formula  symmetry  system  theory  result  experiment
V2O5 (divanadium pentoxide)  No. 59  +2% uniaxial strain along [100]  DFT (LDA)  longest distance from O to its first shell of neighbours 1.995 Å; mean transverse strain -0.710 %  -
Sn6SSe2Te3  No. 12  +2% biaxial strain in the (001) plane  DFT (LDA)  energy relative to the unstrained cell 5.426 meV/atom; mean in-plane stress, positive in tension 1.560 GPa  -
PbGeO4  No. 31  -  DFT-PBEsol  volume 11.7 Å³ per atom  -
laffittite (AgHgAsS3)  -  -  r2SCAN+D3(BJ)  calculated smallest direct gap 1.514 eV  optical gap = 1.9 eV (at an unstated temperature)